DFT results

Within PBE, intermetallic Ce2RuZn4 (P4/nmm, #129) is found to have an E_f of -0.35 eV/atom.

SbAsO4 (P2_1/c, #14) was studied in r2SCAN, where its E_f equals -1.30 eV/atom.

CoUO3 (cobalt uranium oxide) (Pnma, #62) was studied in r2SCAN+U, where its largest atomic magnetic moment equals 2.57 μB, its saturation magnetic polarisation J_s equals 0.00 T and its energy of the lowest non-ferromagnetic order relative to the ferromagnetic state equals -37 meV per magnetic atom.

Within DD-RSH-CAM with spin-orbit coupling, Mg2SnS4 (magnesium tin sulfide) (I-42m, #121) is found to have a theoretical E_gap of 4.50 eV. When Mg2SnS4 (orthorhombic, Pnma) is measured, the band gap is 2.05 eV (approximate).

TiVBr2Cl2 (P2/c) was studied in r2SCAN+U+rVV10, where its volume equals 24.2 Å³/atom.

Within PBE, Ag2CrO4 (silver chromium oxide) (Fddd, #70) is found to have a volume of 15.0 Å³/atom. Experiment gives Ag2CrO4 (Pnma) a volume of 13.99 Å³/atom (diffraction).

InC2O4Br3 (C2/m) was studied in r2SCAN+rVV10, where its volume equals 22.4 Å³/atom.

SbCl5 (C2/m, #12) was studied in r2SCAN+D4, where its volume equals 28.0 Å³/atom. As measured, SbCl5 (P63/mmc) has a volume of 31.50 Å³/atom (diffraction).

LuI3 (lutetium iodide) (R-3, #148) was studied in DD-r2SCANH with spin-orbit coupling, where its theoretical E_gap equals 4.58 eV. Experiment gives it a band gap of 4.2 eV.

Within r2SCAN+rVV10, Cu2BeSiTe4 (I-4, #82) is found to have an E_f of -0.19 eV/atom.

intermetallic Lu3Pt2 (R-3, #148) was studied in r2SCAN, where its density equals 13.42 g/cc, its formation energy with respect to competing phases equals 11 meV per atom, its E_coh equals 6.04 eV/atom and its density of states at the Fermi level equals 0.93 per eV per atom.

Within HSE06, RaBaTh2O6 (Imm2) is found to have a theoretical E_gap of 4.99 eV.